Computed values

Within PBE0@PBE, W<sub>4</sub>SeS<sub>7</sub> (space group No. 8) is found to have a computed band-gap energy of 2.0 eV.

Within DFT-PBEsol, silver chromium disulfide (space group No. 160) (AFM, alternating (10-11) planes) is found to have a total magnetic moment per atom of 0.0 μ_B/atom.

B1 strontium monotelluride was studied in HSE06@PBE, where its computed direct gap E<sub>g</sub>,dir equals 3.320 eV. When SrTe (Fm-3m) is measured, the smallest direct gap is 3.6 eV (optical spectroscopy).

Within HSE06@PBE, BeTeO4 (space group I-4) (+1.8% shear strain between [100] and [001]) is found to have a computed band-gap energy of 4.7 eV.

Within DFT-PBEsol, karelianite (divanadium trioxide) (remark: doubtful) is found to have an electronic DOS in a window of about ±0.2 eV centered on the Fermi energy of 0.303 states/eV per atom and a spin polarization around the Fermi energy of 19.74 %.

SiGe7 (space group Cm) (+2% biaxial strain in the (010) plane) was studied in PET-OMAD-S (machine-learned potential), where its volume equals 23 Å³ per atom.

CdSc<sub>2</sub>Se<sub>4</sub> (space group No. 227) was studied in DFT-PBEsol, where its harmonic mean of the directional hole effective masses equals 0.253 m0.

CsSbP<sub>2</sub>O<sub>8</sub> (space group No. 147) was studied in HSE06@PBE, where its computed band-gap energy equals 5.1 eV.